Simulation summary

## orthorhombic Al6AsSb5 [Pmm2, #25]
PET-MAD-S 1.6 (machine-learned potential) results
lowest optical phonon frequency at Γ (imaginary shown as negative): 47.44 cm^-1
lattice thermal conductivity at room temperature, averaged over x, y and z: 28.12 W m-1 K-1
orientation-averaged phonon thermal conductivity at room temperature for isotopically pure material: 28.69 W m-1 K-1

## tetragonal Ga6As5Sb [P-4m2, #115]
GW (G0W0 from HSE06) results
calculated E_g^dir: 1.366 eV

## orthorhombic MnCo2Sn3 [Cmmm, #65]
PBEsol results
remark: without LO-TO splitting
highest phonon wavenumber at q = 0 (without LO–TO splitting): 271 cm^-1

## alpha-lithium oxide, uniaxially strained by +0.5% along [001]
DD-RSH-CAM results
calculated band gap E_g: 8.85 eV
lab value: unstrained Li2O (Fm-3m): band gap = 8.0 eV

## trigonal AcCuTeO6 [P312, #149], sheared by +3.6% between the [11-20] and [0001] axes
HSE06 results
maximum site-projected spin moment: 1.105 Bohr magnetons
strain-induced change in total energy: 3.496 meV/atom
shear stress component: 2.296 GPa

## tetragonal BaAgGaGe2 [I-4m2, #119]
rev-vdW-DF2 results
remark: doubtful: it includes the strain energy of another functional's geometry
formation energy per atom: -0.37 eV atom⁻¹

## triclinic CsVOBrCl3 [P1, #1], +2% equibiaxial strain in (100)
r2SCAN results
cell parameter a: 5.310 Å
b-axis length: 6.420 Å
c: 7.178 Å
mass per unit volume: 3.093 g cm⁻³
average distance from each atom to its closest neighbor: 2.273 Å
shortest Cl–X distance (X in the first shell): 2.254 Å

## delafossite ScCuO2 [R-3m, #166], +1% equibiaxial strain in (11-20)
PBEsol results
volume per atom: 12.7 Å3/atom
lab value: unstrained ScCuO2 (R-3m): volume = 12.75 Å³/atom (diffraction)

## rhombohedral Cd4HgSSe4 [R3m, #160]
PET-OMat-S (machine-learned potential) results
volume per atom: 29.3 Å3/atom

## tetragonal TiTa2Ir [P4_2/mmc, #131]
PBEsol results
bulk modulus B: 237 GPa

## MoSi2-type AlAu2
HSE06 results
density of states within about 0.2 eV of the Fermi energy: 0.197 states/eV per atom
average v_F: 13.36 10⁵ m/s

## tetragonal Hf2RhAu [P4/mmm, #123]
PBEsol results
elastic-constant Debye temperature T_D: 178.1 K

## tetragonal SrRhSi [P4/nmm, #129], in the SrCoSi lattice
r2SCAN+rVV10 results
calculated band gap E_g: 0.00 eV

## rhombohedral SrCa3Mg6Ga2 [R3m, #160]
PBEsol results
density of states within about 0.4 eV of the Fermi energy: 0.633 states/eV per atom
G_VRH: 21.25 GPa
Young's modulus E in the Hill approximation: 52.68 GPa
highest Γ-point phonon frequency of the simulation cell: 302.8 cm^-1
mixing enthalpy with respect to R-3m Ca2Mg3Ga and R-3m Sr2Mg3Ga: 2.425 meV/atom
VRH Poisson's ratio: 0.240

## tetragonal In2PBi [I-42d, #122]
HSEsol results
volume per atom: 30.3 Å3/atom

## CoVO3 [Cmcm]
PBEsol results
remark: doubtful
lowest optical phonon frequency at Γ (imaginary shown as negative): 45.02 cm^-1